First-principles data

Formula, Symmetry, System, Theory, Volume [Å³/atom], measured
InGa₂As₃, Imm2, uniaxial strain ε = +1.5% along [001], SevenNet-0 (machine-learned potential), 25.8, -
NaYSe₂, R3̄m, -, DFT (PBE), 26.0, -
Fe₂Co₃PtNi₆, Pm, under biaxial strain of +1% in the (010) plane, EAM (force field), 11.3, -
GeSi₂, P3̄m1, uniaxial strain ε = +1.2% along [11̄00], rSCAN, 21.1, -
Hf₃CoRu₂B₃, Amm2, under biaxial strain of -1% in the (100) plane, DFT (PBEsol), 12.2, -
FePt₂Ni₉, Cmmm, -, PET-OMat-S (machine-learned potential), 11.8, -
SrAg₂Zn₂, I4/mmm, -, DFT (LDA), 20.0, -
Ta₂Co, I4/mcm, -, PET-OMat-S (machine-learned potential), 15.5, volume 15.49 Å³/atom (diffraction)
RbAgO, I4/mmm, -, PET-OMAD-S+D3(BJ) (machine-learned potential), 22.5, volume 23.74 Å³/atom (diffraction)
AuAgGa₂, Fm3̄m, under 3 GPa pressure, PBEsol+D3(BJ), 15.8, -
VNiSi, F-43m, -, DFT (PBE), 13.8, -
Ge-IV, -, under 2.5 GPa pressure, DFT (PBE), 21.1, "Ge (Fd-3m) at ambient pressure: volume 22.64 Å³/atom (298 K, diffraction)"
pyrite IrTe₂, -, uniaxial strain ε = -1.5% along [111], DFT (PBE), 23.2, "unstrained IrTe2 (C2): volume 23.77 Å³/atom (100 K, diffraction)"
Ca₄InBi, P4mm, -, DFT (PBE), 34.3, -
Sc₂TiBiO₆, R3, -, SevenNet-0 (machine-learned potential), 12.8, -
CrHI, P63/mmc, -, DFT (PBE), 23.5, -